DFT results

Mo2O3 (R-3c), uniaxial strain ∥ [11-20]: +1.5%, transverse dimensions constant by r2SCAN+SOC -> density of states N(E) averaged over approximately EF ± 0.2 eV 0.144 states/eV per atom, E(ε) − E(0) 3.055 meV/atom, axial stress under uniaxial loading (tensile positive) 6.164 GPa
HfSiC2 (P3m1) by mBJ -> direction-averaged hole mass mh (harmonic mean) 1.423 m₀
wurtzite BP by r2SCAN+D3(BJ) (remark: doubtful) -> directionally averaged long-wavelength refractive index 2.945; vs lab value: BP (F-43m): refractive index = 3.3 (at 496 nm, 298 K, Brewster angle)
PtNiAl2 (Fm-3m) by PET-OMAD-S (machine-learned potential) -> Hill shear modulus 39.69 GPa, VRH Young's modulus 110.6 GPa, C11 183.7 GPa, C12 166.5 GPa, C44 95.05 GPa, Hill-averaged Poisson ratio 0.393
Zr4AuCu (I422) by GGA-PBEsol -> density of states N(E) averaged over approximately EF ± 0.2 eV 1.310 states/eV per atom
GaAl2BN4 (P3m1) by HSE06 -> density ρ 4.151 g cm⁻³, average nearest-neighbor distance ⟨dNN⟩ 1.766 Å, lattice constant a 3.001 Å, lattice constant c 9.771 Å, mean radius of the first coordination shell around the nitrogen site 1.828 Å
IrS2 (P4_2/mnm) by rSCAN -> cell volume per atom 17.6 Å3/atom; vs lab value: IrS2 (Pnma): volume = 16.54 Å³/atom (diffraction)
TiSnSe4 (P222_1) by r²SCAN -> computed Eg 1.33 eV
coesite (SiO2) (C2/c), -1% (010) biaxial strain by HSE06+BSE -> Eb (lowest direct exciton) 1.025 eV, refractive index n at 589 nm with electron-hole interaction 1.651; vs lab value: unstrained SiO2 (coesite, monoclinic, C2/c): refractive index = 1.599 (at 589 nm); unstrained SiO2 (α-quartz, P3121): exciton binding energy = 0.6 eV (single crystal, approximate, absorption edge minus first exciton peak)
Fr2NaInF6 (Fm-3m) by HSE06 (remark: without LO-TO splitting) -> highest phonon wavenumber at q = 0 (without LO–TO splitting) 464 1/cm
PtAg8 (I4/mmm) by MACE-MPA-0 (machine-learned potential) -> Hill shear modulus 30.98 GPa, VRH Young's modulus 83.78 GPa, C11 149.6 GPa, C12 53.32 GPa, C13 81.68 GPa, C33 118.5 GPa
PbSn3S4 (Cmmm) by r²SCAN -> formation energy -0.46 eV atom⁻¹
SnGe2Te3 (Cm) by GGA-PBEsol -> cell volume per atom 27.9 Å3/atom
Sr4Au6GaSi (Fmm2) by HSE06 -> formation energy -0.66 eV atom⁻¹
CuZnIn (F-43m), same cell size and shape as PtZnIn by GGA-PBEsol -> density of states N(E) averaged over approximately EF ± 0.2 eV 0.352 states/eV per atom, mean Fermi speed 12.17 10⁵ m/s, orientationally averaged unscreened plasma frequency 8.544 eV, directionally averaged resistivity–mean free path product 8.471 10⁻¹⁶ Ω m²
CsNO3 (Pmmn), +1% biaxial strain in the (100) plane by r²SCAN -> wavenumber of the lowest-lying optical phonon at the Brillouin zone centre (negative if imaginary) 43.84 1/cm, mean clamped-ion dielectric constant 2.385, directionally averaged long-wavelength refractive index 1.544; vs lab value: unstrained CsNO3 (hexagonal, P31): refractive index = 1.55
Zr4CN3 (Pm) by GGA-PBEsol -> formation energy -1.32 eV atom⁻¹
CaScTaIr2 (I-4m2) by WC -> density of states N(E) averaged over approximately EF ± 0.2 eV 0.707 states/eV per atom
SnGeSe4 (C2/m), +1.5% (100) biaxial strain by r2SCAN+D3(BJ) -> E(ε) − E(0) 4.738 meV/atom, direction-averaged in-plane stress σip (positive for tension) 2.005 GPa
TaGaSeCl4 (C2) by LDA -> computed Eg 1.31 eV
Bi4S4I3Cl (P3m1) by vdW-DF3-opt2 (remark: doubtful: it includes the strain energy of another functional's geometry) -> ΔH_mix relative to BiSCl (P3m1) and BiSI (P3m1) 4.290 meV/atom
La2PtZn (Amm2) by LDA -> cell volume per atom 24.4 Å3/atom
trigonal BaSi2 (P-3m1), +0.75% (10-10) biaxial strain by SevenNet-0 (machine-learned potential) -> wavenumber of the lowest-lying optical phonon at the Brillouin zone centre (negative if imaginary) 85.36 1/cm
Y2H2TeSe3 (Pm) by HSE06+D3 -> computed Eg 1.89 eV
BaMgCu (P-6m2) by r²SCAN -> wavenumber of the lowest-lying optical phonon at the Brillouin zone centre (negative if imaginary) 69.57 1/cm
MoPt2-type WPt2, at p = 8 GPa by EAM (force field) (remark: without LO-TO splitting) -> highest phonon wavenumber at q = 0 (without LO–TO splitting) 146 1/cm
fluorite-type SrCl2, +2.4% (111) biaxial strain, out-of-plane dimension fixed by GW (G0W0 from LDA) -> computed min. direct gap 7.762 eV; vs lab value: unstrained SrCl2 (Fm-3m): band gap = 7.5 eV
ZnAl2TiO6 (R3) by r²SCAN -> mean clamped-ion dielectric constant 4.250, directionally averaged long-wavelength refractive index 2.062, extraordinary minus ordinary refractive index -0.088
IrPt (P4/nmm) by HSE06 (remark: without LO-TO splitting) -> highest phonon wavenumber at q = 0 (without LO–TO splitting) 218 1/cm
cubic perovskite CsCdCl3, +4.5% (001) biaxial strain, out-of-plane dimension fixed by BLYP (remark: without LO-TO splitting) -> highest phonon wavenumber at q = 0 (without LO–TO splitting) 181 1/cm
RbCdInCl6 (P312) by SevenNet-l3i5 (machine-learned potential) -> bulk modulus B0 14 GPa
HgSbP (Cm), uniaxial [010] strain of +1.6% by r2SCAN+D3(BJ) -> cell volume per atom 28.0 Å3/atom